Q: What does r²SCAN give for cubic Be4Se3O in #215 (on the lattice of Be4S3O)?
A: The static permittivity is 8.0.

Task: estimate the HSE06 result for Li3PS4 in P-43m.
Answer: theoretical band gap 4.30 eV

Q: What does SCAN give for trigonal ordered Ga0.625Al0.375Te0.125Se0.875 in #156?
A: The theoretical smallest direct gap is 0.829 eV.

Task: estimate the r²SCAN result for cubic ordered Mg0.25Zn0.75Te in #215 (-1.5% biaxial strain in the (110) plane).
Answer: density 5.175 g/cm³, mean distance to the nearest neighbour 2.651 Å, shortest distance from Mg to its first shell of neighbours 2.740 Å, longest distance from Mg to its first shell of neighbours 2.751 Å and strain normal to the (110) plane 1.202 %

Task: estimate the rVV10 result for trigonal Sn3S2Te4 in #156 (on the lattice of Zr3S2Te4).
Answer: mean distance to the nearest neighbour 2.865 Å and mean distance from the Sn site to its first shell of neighbours 2.847 Å

Task: estimate the HSE06 result for rhombohedral Mo3N2 in #167.
Answer: volume 11.1 Å³ per atom

Task: estimate the r²SCAN result for zircon-type LuAsO4 (at 6 GPa).
Answer: volume 12.1 Å³ per atom
When LuAsO4 (I41/amd) at ambient pressure is measured, the volume is 12.53 Å³/atom (diffraction).

Q: What does HSE06 give for monoclinic ordered Sc0.5In0.25Al0.25N in #12?
A: The theoretical band gap is 2.77 eV.

Q: What does LDA give for trigonal CsK2Cl3 in #164 (remark: doubtful: it includes the strain energy of another functional's geometry)?
A: The energy of formation is -2.11 eV per atom.

Task: estimate the r²SCAN result for orthorhombic ordered Hf0.25Zr0.5Ti0.25O2 in #65.
Answer: lattice constant a 6.757 Å, lattice constant b 6.790 Å, lattice constant c 6.352 Å, density 6.118 g/cm³ and mean distance to the nearest neighbour 2.022 Å

Task: estimate the PET-OMAD-S (machine-learned potential) result for zinc-blende GaSb in F-43m.
Answer: mean lattice thermal conductivity at 300 K 28.18 W/(m K) and mean lattice thermal conductivity at 300 K with a single isotope of each element 28.84 W/(m K)
In experiments on it, the thermal conductivity is 33 W/(m K) (zincblende, 298 K).

Task: estimate the r²SCAN result for orthorhombic Bi2SiO5 in #36 (+2.4% shear strain between [001] and [010]).
Answer: static permittivity 33.6
Measurements on unstrained Bi2SiO5 (orthorhombic, Cmc21) find a static permittivity of 30.